- PbCdSeTe [R3m, rhombohedral], -1.5% biaxial strain parallel to (0001), zero out-of-plane strain: DFT-PBE avg. NN distance rNN 2.968 Å, shortest Se–neighbor distance in the first coordination shell 2.878 Å, longest Se bond length in the first coordination shell 3.090 Å
- SbAl5P3As3 [Cm, monoclinic]: DFT-PBE ρ 3.487 g/cm^3, avg. NN distance rNN 2.433 Å, unit-cell parameter a 20.41 Å, lattice constant b 3.971 Å, c 6.881 Å, lattice angle β of the conventional cell 101.2 degrees
- LuGaAl2O6 [Cm]: rSCAN cell volume per atom 11.2 Å³ per atom
- InSbO4 [P3_121, trigonal]: MACE-MPA-0 (machine-learned potential) E_f -1.39 eV per atom
- YSc3GaN5 [Cm]: PET-OMAD-S (machine-learned potential) cell volume per atom 11.5 Å³ per atom
- Heusler LiAg2Sn [Fm-3m, cubic]: DFT-PBE E_f -0.23 eV per atom
- hexagonal Ge2Sb2Te5: DFT (LDA) E_f -0.10 eV per atom; vs lab value: formation enthalpy = -96.16 kJ/mol, or -0.1107 eV/atom (layered tetradymite-like, 298 K, silver-saturated, extrapolated from 455-505 K, EMF of galvanic cells)
- PbAl2SnO6 [R32, rhombohedral]: TPSS (remark: doubtful: it includes the strain energy of another functional's geometry) E_f -2.09 eV per atom
- Ga4B3P7 [Cm, monoclinic]: PET-OMat-S+D3(BJ) (machine-learned potential) E_f -0.27 eV per atom
- Ca4GeN4 [P2_1/c, monoclinic], (010) biaxial strain, ε = -3%: DFT-r2SCAN unit-cell parameter a 8.955 Å, lattice constant b 6.124 Å, c 10.77 Å, ρ 3.625 g/cm^3, avg. NN distance rNN 2.091 Å, shortest N–neighbor distance in the first coordination shell 1.867 Å; vs lab value: Ca4GeN4 (P21/c): a = 9.282, b = 6.043, c = 11.161 Å (on the paper's own axes)
- TaNbO5 [C2/m, monoclinic]: HSE06@PBE theoretical direct gap Eg,dir 3.710 eV
- Y2PTe2Se [P-3m1, trigonal]: DFT-PBE cell volume per atom 25.9 Å³ per atom
- GaYN2 [P-4m2, tetragonal]: PBE+D3(BJ) E_f -0.85 eV per atom
- InVO4 [P-421m], on the lattice of GaVO4: PBE0 theoretical bandgap 2.82 eV
- Ta2NbSi6 [C222, orthorhombic], (001) biaxial strain, ε = -1.5%: SCAN density of states at the Fermi energy 0.349 states/eV per atom
- ordered Hg0.5Zn0.5S [P6_3mc, hexagonal]: Stillinger-Weber (force field) Voigt–Reuss–Hill shear modulus 28.22 GPa, E_VRH 76.38 GPa, single-crystal elastic constant C11 130.2 GPa, single-crystal elastic constant C12 67.38 GPa, single-crystal elastic constant C13 63.81 GPa, single-crystal elastic constant C33 129.9 GPa